Computed values

GW (G₀W₀@PBE) run on hexagonal LaCl₃ (space group P6₃/m), +3.6% biaxial strain in the (0001) plane finished: calculated smallest direct gap = 6.921 eV [experiment: unstrained LaCl3 (P63/m): optical gap = 6.53 eV (10 K, luminescence excitation spectrum)]
SevenNet-0 (machine-learned potential) run on NaGaSeTe (space group P6₃mc) (remark: doubtful: it includes the strain energy of another functional's geometry) finished: formation energy = -0.2 eV per atom
PBE run on B2 CoAl finished: density of states within about 0.2 eV of the Fermi level = 0.415 states/eV per atom, mean Fermi velocity = 3.184 10⁵ m/s
PBEsol run on lanthanum titanium scandium oxide (LaTiSc₂O₆) (space group P3̄m1) finished: formation energy = -3.2 eV per atom
mBJ run on ordered LiAlSe₁.₅Te₀.₅ (space group C2) (remark: doubtful) finished: hole mass (harmonic mean over directions) = 0.781 m_e
HSE06 run on magnesium manganese fluoride (MgMnF₄) (space group Cmmm), +1% uniaxial strain along [010] finished: net magnetic moment = 0.8 μB per atom
PBEsol run on YBi₂ intermetallic (space group Cmce) finished: volume = 30 Å³ per atom
PBEsol run on Au₂NiAg intermetallic (space group F4̄3m), on the lattice of Cu2NiAg finished: net magnetic moment = 0.0 μB per atom
r2SCAN+rVV10 run on PbZn₂SSe₂ (space group P3̄m1) finished: volume = 21 Å³ per atom
LDA run on antifluorite Rh₂P finished: formation energy = -0.8 eV per atom
LAK run on TaNbW2Si8 (space group Cmmm), Cmmm order with 50% unlike pairs (remark: doubtful: it includes the strain energy of another functional's geometry) finished: formation energy = -0.3 eV per atom
PBEsol run on tetragonal TiH₂ finished: volume = 7 Å³ per atom [experiment: volume = 7.25 Å³/atom (diffraction)]
PBEsol run on face-centered cubic Hf finished: elastic constant C44 = 66.37 GPa, Drude plasma energy (mean over directions) = 6.653 eV, resistivity times mean free path, ρλ (mean over directions) = 5.867 10⁻¹⁶ Ω m², Poisson's ratio (Hill average) = 0.311, longitudinal speed of sound in a polycrystal = 3.539 km/s, transverse speed of sound in a polycrystal = 1.855 km/s [experiment: Hf (P63/mmc): Poisson's ratio = 0.28 (polycrystal average from elastic constants), longitudinal speed of sound = 3840 m/s, or 3.84 km/s (polycrystal); Hf (hcp, P63/mmc): transverse speed of sound = 2000 m/s]
LDA run on In2Al2NAs3 (space group Pm) finished: density of states within about 0.2 eV of the Fermi level = 0.083 states/eV per atom
PET-OMAD-S (machine-learned potential) run on ordered Ta₀.₄Nb₀.₆C (space group Immm), -0.75% uniaxial strain along [100] finished: volume = 11 Å³ per atom
HSE06@PBE run on tin magnesium oxide (SnMgO₂), two-dimensional structure, -1% biaxial strain in its plane finished: calculated smallest direct gap = 3.299 eV
PBEsol run on ZrSiO4 (space group F-43m) finished: lowest optical phonon at the zone centre (negative if imaginary) = 48.69 cm⁻¹, mean electronic relative permittivity = 2.317 [experiment: ZrSiO4 (phase not stated): electronic permittivity = 3.8 (refractive index squared)]
PBEsol run on ordered RuGe₀.₅Si₀.₅ (space group P2₁/m) finished: density = 9.034 g/cm³, mean distance to the nearest neighbour = 2.448 Å, lattice constant a = 5.824 Å, lattice constant b = 2.981 Å, lattice constant c = 6.413 Å, β of the conventional cell = 90.55 °
PBE run on Ga₄Al₃P₃As₄ (space group R3m) finished: formation energy = -0.4 eV per atom
LDA run on KNbO3 (space group P4mm), +2.25% biaxial strain in the (001) plane finished: volume = 13 Å³ per atom [experiment: unstrained KNbO3 (P4mm): volume = 12.98 Å³/atom (diffraction)]
PBE+D3(BJ) run on BiSb₃Se₄Te₂ (space group R3m) (remark: doubtful: the gap is so narrow that the bands may be inverted) finished: hole mass (harmonic mean over directions) = 0.143 m_e
rev-vdW-DF2 run on titanium molybdenum rhenium sulfide (TiMo₂ReS₈) (space group P6̄m2), +3% shear strain between [11-20] and [1-100] finished: energy relative to the unstrained cell = 2.176 meV/atom, shear stress = 1.352 GPa
PBEsol run on Na3SI (space group Pm-3m), started as R32 finished: calculated band gap = 2.4 eV
PBE run on BiS2 (space group C2/m), +1.6% uniaxial strain along [100], other dimensions held (remark: doubtful) finished: mean electron effective mass = 0.37 electron masses